DFT results

compound & space group & method & volume per atom [Å^3/atom] & experimental value \\
\hline
α-lead orthovanadate & - & r²SCAN+U & 15.3 & Pb3V2O8 (R-3m): volume 16.27 Å³/atom (diffraction) \\
Mg2CuAgSb2 & I-4c2 & DFT-r2SCAN & 21.0 & - \\
Li5MgB5 & P-6m2 & DFT-r2SCAN & 10.1 & - \\
InAlP2 & P-4m2 & r²SCAN+rVV10 & 22.8 & - \\
CuTiO3 & Cc & r²SCAN+U & 10.3 & - \\
LaBiO4 & Cmc2_1 & DFT-HSE06 & 14.9 & - \\
Ti2GaN & P63/mmc & DFT-PBEsol & 12.7 & - \\
SrAlSn & Imm2 & DFT-r2SCAN & 28.8 & - \\
(SF3)(BF4) & R3 & HSE06+D3 & 18.4 & (SF3)(BF4) (Pnma): volume 13.77 Å³/atom (diffraction) \\
Mo3O6F2 & P2/m & DFT-r2SCAN & 13.7 & - \\
CoRh2 & Cm & DFT-r2SCAN & 13.0 & - \\
Fe5Co4Al & R3m & DFT-r2SCAN & 11.4 & - \\
Li2AgIn2AlTe6 & I-42d & DFT-r2SCAN & 32.5 & - \\
CaBiAlTiO6 & Pc & r²SCANh & 10.9 & - \\
TlBa2NbO6 & R-3m & DFT-HSE06 & 15.7 & - \\
MgZr2N3 & Pnma & DFT-r2SCAN & 11.6 & - \\